DFT results

Within DFT-PBEsol, the (010) surface plane of monoclinic Ni₃Te₂ (space group P2₁/m) (3.7 Å film) is found to have a surface formation energy of 0.95 J/m2.

A (0001)-cut slab of Cd₃Th (about 10 Å thick, with Zn for the outermost Cd) was studied in r2SCAN+SOC (remark: doubtful), where its density of electronic states g(E) within roughly 0.2 eV on either side of the Fermi level equals 0.530 states/eV per atom.

Within DFT (LDA), the (110) surface plane of tetragonal InSc₂N₃ (space group I4/mmm) (6.7 Å film) is found to have an ionization potential (IP) of 4.36 eV.

Within MACE-MPA-0 (machine-learned potential), InGaO3 (space group R3c) is found to have an incompressibility of 162 GPa.

Within PET-OMat-S (machine-learned potential), Pb4Sn2SeSTe4 (space group Cm) is found to have a volume of 32.7 Å3/atom.

Within DFT-PBEsol, the (101̄0) surface plane of hexagonal diamond tin (8.0 Å film, hydrogen-capped) is found to have an ionization potential (IP) of 4.55 eV.

An atomically thin sheet of monoclinic Ga₃InSe₂S₂ (space group Pm) (1 layer) was studied in DFT-PBE, where its E_vac − E_CBM equals 3.79 eV.

A neutral Mo vacancy (V_Mo) in orthorhombic ReMoS₂Te₂ (space group Imm2) (24-atom cell) was studied in optB88-vdW, where its density of electronic states g(E) within roughly 0.4 eV on either side of the Fermi level equals 0.440 states/eV per atom.

Within DFT-PBE, a neutral N-on-C antisite in Zr3CN2 (space group P-3m1) (24-atom cell, from the pure elements) is found to have an energy of formation of -1.59 eV.

The (112̄0) surface plane of trigonal GaInAs₂ (space group P3m1) (10.4 Å film) was studied in DFT-PBEsol, where its E_vac − E_CBM equals 4.09 eV.

An atomically thin sheet of ZrHfS₂Se₂ was studied in HSEsol, where its ionization potential (IP) equals 6.26 eV.

The (001) surface plane of monoclinic SnGeO₄ (space group P2₁/c) (5.1 Å film) was studied in DFT-PBE, where its average nearest-neighbour interatomic distance equals 1.864 Å, its z_max − z_min of the slab's atomic positions equals 4.341 Å and its minimum atomic pair distance r_min equals 1.785 Å.

Within DFT-PBEsol, the (001) surface plane of monoclinic Ni₃Fe₂Mn (space group P2/m) (12.2 Å film) is found to have a density of electronic states g(E) within roughly 0.2 eV on either side of the Fermi level of 1.051 states/eV per atom, an electron spin polarization in an energy window around EF of -11.49 % and a maximum site-projected spin moment of 2.822 μB.

A Ge substitutional on Si (Ge_Si) in stishovite (silica) (space group P4₂/mnm) (1 in 8) was studied in mBJ, where its calculated max. energy gap near EF equals 6.363 eV and its calculated energy gap between occupied and unoccupied states equals 6.363 eV. Experimentally, undoped SiO2 (P42/mnm) has an optical gap of 8.75 eV (single crystal, 290 K, optical absorption threshold).

Within DFT-PBEsol, a neutral Si vacancy (V_Si) (site 2 of 2) in trigonal NbSi₂C₃ (space group P3m1) (24-atom cell) is found to have a mean outward relaxation of the nearest neighbours around the defect of 0.182 Å and a maximum displacement of a host atom from its unrelaxed position of 0.210 Å.

In3GaAlAs5 (space group R3m) was studied in MACE-MPA-0 (machine-learned potential), where its lowest zone-center optical phonon frequency (negative if imaginary) equals 31.91 cm⁻¹.

Within PET-OMAD-S (machine-learned potential), B2 TiRu (space group Pm-3m) is found to have a ΔEf of -0.75 eV atom⁻¹. In experiments on it, the formation enthalpy is -154 kJ/mol (by calorimetry).

A Si substitutional on Sb (Si_Sb) (next to 3 B and 1 Ga) in rhombohedral GaBSb₂ (space group R3m) (1 in 14) was studied in DFT-r2SCAN (remark: doubtful: it includes the strain energy of another functional's geometry), where its substitutional energy equals 0.16 eV.

Within DFT-PBE, the (010) surface plane of monoclinic In₃NPAs (space group Cm) (6.1 Å film) is found to have an ionization potential (IP) of 5.05 eV.

Mo substituting for Ti in Ti6Ni16Ge7 (space group Fm-3m) (1 in 6) was studied in DFT-r2SCAN (remark: doubtful: it includes the strain energy of another functional's geometry), where its substitutional energy equals 1.72 eV.

Within PBE0@PBE, the (010) surface of CaZnF4 (space group Cmmm) (14.1 Å film) is found to have a calculated band gap of 7.68 eV.

Within r2SCAN+rVV10, trigonal InAl₂Ga₃N₆ (space group P31m) is found to have a volume of 11.6 Å3/atom.

Within HSE06@PBE, CsLuS2 (space group R-3m) is found to have a calculated band gap of 3.08 eV.

The (11-20) surface of Ni2AuIn2 (space group P3m1) (6.4 Å film) was studied in DFT-r2SCAN (remark: doubtful: it includes the strain energy of another functional's geometry), where its surface formation energy equals 1.11 J/m2.